PBEsol gives Pd2AgGa in P4/mmm a formation energy from the elements of -0.46 eV/atom. PET-OMat-S (machine-learned potential) gives Sn2Si4GeC in Pm an incompressibility of 74 GPa. rVV10 gives an atomically thin sheet of MgI2 in P3m1 (1 monolayer) an electron affinity χ of 3.00 eV. SG4 predicts that PdAu2Al6 in Immm (remark: doubtful: it includes the strain energy of another functional's geometry) has a formation energy from the elements of -0.47 eV/atom. r²SCAN-L gives the (100) ScNi2Al2 surface in P4/nmm (7.6 Å slab) (remark: doubtful: it includes the strain energy of another functional's geometry) a surface energy of 1.58 J m-2. LDA gives TiNi2Al in Fm-3m a density of states within about 0.4 eV of the Fermi energy of 0.766 states/eV per atom. LDA predicts that TiCo2Al2 in I4/mmm has a density of states within about 0.4 eV of the Fermi energy of 0.990 states/eV per atom, a spin polarization near E_F of -28.65 % and a largest single-site spin moment (m_max) of 1.134 μB. EAM (force field) gives Au2Ag in I4/mmm a mean atomic volume of 16.9 Å^3/atom. r²SCAN predicts that a neutral missing Ga atom in In2GaSb3 in Cm (30 atoms/cell) (remark: doubtful: the moment doesn't fit the electron count, so bands are partly filled on this k-mesh) has a total spin magnetic moment of the cell of 0.548 μB and a largest single-site spin moment (m_max) of 0.060 μB. r²SCAN+rVV10 predicts that a neutral missing Ca atom in CaI2 in R-3m (I-rich environment, 36 atoms per supercell) has an E_f of 1.25 eV. PBEsol predicts that a neutral missing Ge atom (12-fold site) in LaGe3 in R-3m (48 atoms/cell) has a mean radial displacement of the defect's first coordination shell (positive outward) of -0.010 Å and a largest displacement of a host atom of 0.082 Å. TASK gives Si incorporated on the O sublattice (site 8 of 8) in triclinic BiTaO4 (substituted fraction x = 1/16) a calculated largest energy gap near the Fermi level of 1.493 eV and a calculated HOMO-LUMO gap of 1.493 eV. Experiment gives undoped BiTaO4 (P-1) a band gap of 2.77 eV (powder, UV-visible diffuse reflectance).